Calculated properties

With GGA-PBE, we obtain for Hf2Zr2CN2 (R3m) (+1.5% biaxial strain in the (0001) plane, other dimensions held) a density of states N(E) averaged over approximately E_F ± 0.2 eV of 0.470 states/eV per atom, an E_strained − E_unstrained of 8.881 meV per atom and an average in-plane normal stress (+ tensile, − compressive) of 6.526 GPa.
Calculations on MnFeNi2 (No. 47) ((100) in-plane biaxial strain of +2%, no out-of-plane cell relaxation) with GGA-PBE yield a density of states N(E) averaged over approximately E_F ± 0.2 eV of 0.820 states/eV per atom, a spin polarization near the Fermi level of -54.66 %, a largest on-site spin moment of 3.429 μ_B, an E_strained − E_unstrained of 10.07 meV per atom and an average in-plane normal stress (+ tensile, − compressive) of 6.718 GPa.
Calculations on CuAu-ordered GaInSb2 (P-4m2) with LDA yield a calculated E_gap of 0.00 eV. Experiment gives Ga0.5In0.5Sb (alloy, F-43m) a band gap of 0.34 eV.
Calculations on TiTaO4 (No. 65) with HSE06 yield a largest on-site spin moment of 0.516 μ_B.
Calculations on InWO3 (No. 221) (+0.75% [001] uniaxial strain) with GGA-PBE (remark: doubtful) yield a density of states N(E) averaged over approximately E_F ± 0.2 eV of 0.240 states/eV per atom.
With PET-OMAD-S (machine-learned potential), we obtain for WNbSi4 (No. 67) a cell volume per atom of 13.9 A^3/atom.
Calculations on CuGe2N3 (No. 36) (-1.6% (001) biaxial strain) with GGA-PBE yield a density of states N(E) averaged over approximately E_F ± 0.4 eV of 0.039 states/eV per atom, an E_strained − E_unstrained of 6.748 meV per atom and an average in-plane normal stress (+ tensile, − compressive) of -5.351 GPa.
Calculations on InAlBi2 (R3m) with PBE+D3 (remark: doubtful) yield a density of states N(E) averaged over approximately E_F ± 0.2 eV of 0.051 states/eV per atom.
With r²SCAN, we obtain for W5Mo2N7 (No. 187) (-1% [0001] uniaxial strain) a density of states N(E) averaged over approximately E_F ± 0.4 eV of 0.511 states/eV per atom, an E_strained − E_unstrained of 1.586 meV per atom and a σ (uniaxial, tension positive) of -5.179 GPa.
Calculations on rock-salt InAs ((111) in-plane biaxial strain of +1.6%, no out-of-plane cell relaxation) with r²SCAN yield an average nearest-neighbor distance of 2.874 Å, a distance from indium to the closest atom in its first coordination shell of 2.874 Å and a maximum first-shell In–neighbour separation r_max of 2.874 Å.
Calculations on L-SbOF with PBEsol+D3 yield a calculated E_gap of 2.98 eV.
With r²SCAN, we obtain for AlYO3 (P3m1) (at 10 GPa) (remark: doubtful) a calculated minimum vertical band gap of 4.416 eV.
Calculations on TiPdSi2 (No. 47) with PET-OMat-S (machine-learned potential) yield an E_f of -0.51 eV per atom.
With LDA, we obtain for Li8GeO6 (No. 185) (+3% [1-100] uniaxial strain) an a-axis length of 5.498 Å, a unit-cell parameter c of 10.43 Å, a ρ of 2.778 g/cm³, an average nearest-neighbor distance of 1.851 Å, a distance from oxygen to the closest atom in its first coordination shell of 1.746 Å and a maximum first-shell O–neighbour separation r_max of 2.234 Å. When unstrained Li8GeO6 (P63cm) is measured, a = 5.501, c = 10.722 Å (diffraction).
With GGA-PBE, we obtain for Cs2AgInCl6 double perovskite (Fm-3m) (+1.5% biaxial strain in the (001) plane) a calculated E_gap of 0.94 eV.
With GGA-PBE, we obtain for Nb2Se3 (No. 11) an a-axis length of 6.641 Å, a b of 3.441 Å, a unit-cell parameter c of 9.292 Å, a ρ of 6.816 g/cm³, an average nearest-neighbor distance of 2.587 Å and a β (conventional cell) of 104.1 deg. As measured, it has a = 6.503, b = 3.434, c = 9.215 Å (diffraction, on the paper's own axes) and a density of 7.012 g/cm³ (Mo2S3 type, X-ray density, X-ray diffraction).